Simulation summary

At the rVV10 level, C₁₈H₂₂Al₂O₄Se₂ (P-1) (at 2 GPa) shows a mean atomic volume of 9.6 Å^3/atom. Experimentally, C18H22Al2O4Se2 (P-1) at ambient pressure has a volume of 11.39 Å³/atom (163 K, diffraction).

According to SG4, Cr6 Ni3 Pt1 (Amm2) (at 8 GPa) has a mean atomic volume of 11.0 Å^3/atom.

At the PET-OMat-S+D3(BJ) (machine-learned potential) level, F1 Ge1 I3 (Pnma) (at 4.5 GPa) shows a mean atomic volume of 28.8 Å^3/atom.

At the r²SCAN+D3(BJ) level, Cs2 Hf1 O3 (Cmcm) shows a mean atomic volume of 21.2 Å^3/atom.

According to PET-OMat-S (machine-learned potential), Cd4 Pb2 S1 Se5 (P3m1) has a mean atomic volume of 32.2 Å^3/atom.

According to LDA, Li5IrO4 (C2/m) has a mean atomic volume of 9.6 Å^3/atom.

According to CHGNet 0.3.0 (machine-learned potential), In2 Mg5 Pd1 (I4/mmm) (+1% biaxial strain in the (001) plane) has a mean atomic volume of 20.5 Å^3/atom.

According to PBEsol, Au2 In1 S4 Sc1 (P222₁) has a mean atomic volume of 22.8 Å^3/atom.

According to r²SCAN, ordered W₀.₂₅Mo₀.₇₅N (C2/m) (+1% uniaxial strain along [001]) has a mean atomic volume of 10.1 Å^3/atom.

According to r²SCAN, Co1 Ga4 Ir1 Sc2 (Amm2) (+1% biaxial strain in the (001) plane) has a mean atomic volume of 16.3 Å^3/atom.

According to rVV10, C4 O2 S4 (P2₁/c) (at 0.5 GPa) has a mean atomic volume of 16.0 Å^3/atom. Experimentally, C4 O2 S4 (P21/c) at ambient pressure has a volume of 17.27 Å³/atom (293 K, diffraction).

At the r²SCAN+D3(BJ) level, C8H8Br4 (P21/c) (at 0.5 GPa) shows a mean atomic volume of 12.6 Å^3/atom. Experiment gives C8H8Br4 (P21/c) at ambient pressure a volume of 13.40 Å³/atom (173 K, diffraction).

At the r²SCAN level, Cd3 Hg1 S2 Se2 (R3m) shows a mean atomic volume of 27.3 Å^3/atom.

According to PBEsol, Pt5 Ru1 (C2/m) (at 16 GPa) has a mean atomic volume of 14.1 Å^3/atom.

According to PBEsol, Mg5 S1 Se1 Te3 (R3m) has a mean atomic volume of 29.5 Å^3/atom.

At the rev-vdW-DF2 level, VMo3SSe7 (Pm) shows a mean atomic volume of 20.0 Å^3/atom.

At the optPBE-vdW level, L12 PtNi₃ shows a mean atomic volume of 12.3 Å^3/atom.

At the HSE06 level, Cd3 Fe2 Y4 (P2/m) (remark: doubtful: it relaxed to a cell whose proportions differ from the given one's by over 8%) shows a mean atomic volume of 24.2 Å^3/atom.

At the r²SCAN level, ordered Sn₀.₄₃₇₅Ge₀.₄₃₇₅Si₀.₁₂₅ (P3m1) (-2% biaxial strain in the (10-10) plane) shows a mean atomic volume of 26.8 Å^3/atom.

According to PET-OMAD-S (machine-learned potential), Al6 Co1 Cu1 Pt4 (I4/mmm) has a mean atomic volume of 13.6 Å^3/atom.

According to r²SCAN, Np2 Rh2 Zn1 (P4/mbm) has a mean atomic volume of 20.1 Å^3/atom.

According to HSE06, Li2 Ra1 Se4 Si1 (I-42m) has a mean atomic volume of 26.1 Å^3/atom.

According to PET-OMAD-S (machine-learned potential), ordered In₀.₅Al₀.₅Te (I4/mcm) has a mean atomic volume of 28.9 Å^3/atom.

At the r²SCAN level, Pt1 Ru1 (Pmma) shows a mean atomic volume of 14.5 Å^3/atom.